First-principles data

SOGGA gives the (010) surface of Au2ZnAl2 (Pmmn) (4.3 Å film) a work function of 4.43 eV.
optB88-vdW predicts that the (010) face of YScMn$_{2}$CSi$_{2}$ (Cm) (5.5 Å film) has a work function of 3.73 eV.
HSE06 hybrid DFT gives the (11-20) surface of TiHf2NbC4 (R3m) (6.4 Å film) a work function of 3.27 eV.
GGA-PBEsol predicts that the (110) face of full-Heusler ZrNi$_{2}$In (4.4 Å film) has a work function of 4.05 eV.
r2SCAN meta-GGA predicts that the (10-11) face of Co$_{2}$AgSn$_{4}$ (R-3m) (10.7 Å film) has a work function of 4.43 eV.
GGA-PBEsol gives the (110) face of Pt$_{4}$Pd$_{5}$Zn$_{4}$ (I4/m) (20.5 Å film) a work function of 5.03 eV.
DFT-LDA gives the (001) surface of Pd5Ag2 (C2/c) (10.7 Å film) a work function of 4.95 eV.
HISS gives the (100) face of LaTi$_{2}$Ga$_{4}$ (I4/mmm) (10.3 Å film) a work function of 4.41 eV.
r2SCAN meta-GGA predicts that a film with its surfaces parallel to the (101) planes of Ca$_{2}$LaAu$_{2}$ (about 8 Å thick (on the ordered crystal's own axes), with Ba for the outermost Ca) has a work function of 2.51 eV.
optB88-vdW predicts that the (100) face of SrIrBN (P4/nmm) (5.6 Å film) has a work function of 3.29 eV.
r2SCAN meta-GGA predicts that the (110) face of Mg$_{2}$YAu (Cmcm) (12.1 Å film) has a work function of 3.77 eV.
r²SCAN+SOC predicts that the (110) face of Pt$_{3}$Cu (P4/mmm) (5.8 Å film) has a work function of 5.39 eV.
GGA-PBEsol predicts that an As atom occupying a S lattice site (AsS) (site 3 of 5) in a sheet of Hf$_{2}$Zr$_{2}$S$_{5}$Te$_{3}$ (1 in 15) (remark: doubtful) has a work function of 5.31 eV.
r2SCAN meta-GGA predicts that the (100) surface of Ni7As2Te (I4/mmm) (7.6 Å film) has a work function of 4.74 eV.
r²SCAN+SOC predicts that the (10-11) face of ZrTa$_{2}$Ir$_{2}$Ga$_{2}$ (R-3m) (3.7 Å film) has a work function of 4.64 eV.
r²SCAN+rVV10 gives the (010) face of MnFeB$_{2}$ (Amm2) (5.8 Å film) a work function of 4.38 eV.
GGA-PBEsol gives the (100) surface of Ca2Zn3 (Immm) (8.8 Å film) a work function of 3.17 eV.
r²SCAN+SOC gives the (100) face of Ba$_{2}$Au$_{2}$Sn (Immm) (9.5 Å film) a work function of 2.73 eV.
GGA-PBEsol predicts that the (100) face of PdAuAgIn (I-4m2) (10.4 Å film) has a work function of 4.51 eV.
GGA-PBEsol predicts that the (11-20) face of Ca$_{2}$RhAl (R3m) (4.2 Å film) has a work function of 2.80 eV.
As measured, the (001) surface of TaC (Fm-3m) has a work function of 4.3 eV ((001) face, experiment quoted from Aizawa). GGA-PBEsol gives the (001) face of B1 TaC (4.4 Å film) a work function of 3.33 eV.
HSE06 hybrid DFT predicts that the (001) face of Nb$_{2}$Pt$_{3}$ (Immm) (7.1 Å film) has a work function of 5.42 eV.
MVS predicts that the (0001) surface of UPt3 (P63/mmc) (9.9 Å film) (remark: doubtful) has a work function of 4.32 eV.
r2SCAN meta-GGA predicts that the (11-20) face of Ru$_{2}$CoNi (R-3m) (3.9 Å film) (remark: doubtful) has a work function of 4.24 eV.
GGA-PBEsol gives the (110) face of Hf$_{2}$MoIn (P4/mmm) (7.2 Å film) a work function of 4.46 eV.
GGA-PBEsol predicts that the (101) surface of Rh5Cu (P4/mmm) (5.2 Å film) has a work function of 4.87 eV.
r²SCAN+D3(BJ)-ATM gives the (110) face of Y$_{5}$SnS$_{4}$ (I4/m) (12.5 Å film) a work function of 2.14 eV.
MS-PBEl gives the (010) surface of RuCoCu2Al5 (Imm2) (18.5 Å film) (remark: doubtful) a work function of 4.23 eV.
GGA-PBEsol predicts that an As atom occupying a S lattice site (AsS) in a sheet of TaS$_{2}$ (1 in 24) has a work function of 5.16 eV.
HSE06 hybrid DFT predicts that the (11-20) face of AlNbCN (P3m1) (8.1 Å film) has a work function of 3.62 eV.
rMGGAC predicts that the (100) face of SrMg$_{2}$Rh$_{2}$ (P4/mbm) (11.6 Å film) has a work function of 3.72 eV.
r2SCAN meta-GGA predicts that the (010) face of BaAs$_{3}$ (P2$_{1}$/c) (11.7 Å film) has a work function of 3.96 eV.